Mo2RuTi2 (I4/mmm), -1.2% uniaxial strain along [100] / LDA / density of states within about 0.2 eV of the Fermi energy: 0.492 states/eV per atom
GaMg (C2/m), +1.6% uniaxial strain along [001] / GGA-PBEsol / density of states within about 0.2 eV of the Fermi energy: 0.388 states/eV per atom / mean Fermi speed: 10.62 10⁵ m/s / uniaxial stress (tension positive): 1.302 GPa
CoNiRuV (Pmmm) / mBEEF (remark: doubtful) / density of states within about 0.2 eV of the Fermi energy: 0.567 states/eV per atom / mean Fermi speed: 3.984 10⁵ m/s / spin polarisation near the Fermi level: -15.75 % / maximum atom-resolved spin moment: 1.520 Bohr magnetons
AgMn2Ta3 (P4/mmm) / rev-vdW-DF2 / density of states within about 0.2 eV of the Fermi energy: 0.680 states/eV per atom
Ta2Ir5Rh (Amm2) / r²SCAN / density of states within about 0.2 eV of the Fermi energy: 0.369 states/eV per atom
Mo5Ti (Cmmm) / HSEsol+SOC / density of states within about 0.2 eV of the Fermi energy: 0.364 states/eV per atom
GdNi2 (Fd-3m) / GGA-PBEsol / density of states within about 0.2 eV of the Fermi energy: 0.484 states/eV per atom / spin polarisation near the Fermi level: -1.20 % / maximum atom-resolved spin moment: 6.797 Bohr magnetons
CuSi2V2 (P4/mbm) / r²SCAN / density of states within about 0.2 eV of the Fermi energy: 1.035 states/eV per atom
Ca4CdSn2 (R-3m), at 2 GPa / GGA-PBEsol / density of states within about 0.2 eV of the Fermi energy: 0.244 states/eV per atom
Ag5Pd4 (C2/m) / LDA / density of states within about 0.2 eV of the Fermi energy: 0.354 states/eV per atom
TiSnSSe3 (Cm), -1% biaxial strain in the (100) plane / LDA / density of states within about 0.2 eV of the Fermi energy: 0.299 states/eV per atom
LiSc4Co2 (R-3m), on the lattice of LiSc4Ir2 / r²SCAN / density of states within about 0.2 eV of the Fermi energy: 0.941 states/eV per atom / C11: 71.88 GPa / C12: 47.72 GPa / C13: 60.34 GPa / C33: 61.34 GPa / C44: 31.53 GPa
antiperovskite Co4N, at 12 GPa / LDA / density of states within about 0.2 eV of the Fermi energy: 1.427 states/eV per atom / spin polarisation near the Fermi level: -69.12 % / maximum atom-resolved spin moment: 1.822 Bohr magnetons [experiment: Co4N (Pm-3m): ordered moment 1.43 μB (film, for Co, 300 K, XMCD)]
Ni5Al (P4/mmm) / MS-B86bl / density of states within about 0.2 eV of the Fermi energy: 0.998 states/eV per atom / spin polarisation near the Fermi level: -56.11 % / maximum atom-resolved spin moment: 0.595 Bohr magnetons
C4SiTa2Ti (P3m1) / SCAN / density of states within about 0.2 eV of the Fermi energy: 0.454 states/eV per atom
Co2CuAl4 (R-3m) / HLE17 / density of states within about 0.2 eV of the Fermi energy: 0.363 states/eV per atom